rev-vdW-DF2 predicts that Ga₇AlTeSe₇ (P3m1) (under uniaxial strain of -1% in the [1-100] direction) has a volume of 25.6 Å³/atom.

r2SCAN gives Zn2SiSe4 (I-42d) a volume of 23.3 Å³/atom.

LDA predicts that CdS (R3m) (under uniaxial strain of -1.5% in the [1-100] direction) has a volume of 23.6 Å³/atom. In experiments on unstrained CdS (F-43m), the volume is 24.81 Å³/atom (diffraction).

WC predicts that SrZrTeO₆ (P312) has a volume of 14.7 Å³/atom.

PBEsol gives Sr₃TiFe₂O₉ (P4/mmm) (under uniaxial strain of -0.8% in the [110] direction) a volume of 11.2 Å³/atom.

HSE06 predicts that SrCrF₄ (I4/mcm) (ferromagnetic (101) sheets with alternating magnetization) has a volume of 14.9 Å³/atom. When SrCrF4 (I4/mcm) is measured, the volume is 14.64 Å³/atom (diffraction).

r2SCAN predicts that In₅C₃N (P6₃mc) has a volume of 16.8 Å³/atom.

r²SCAN+D3(BJ) predicts that ZrTiSnS₆ (R-3) (R-3 ordering, 0% unlike pairs) has a volume of 21.7 Å³/atom.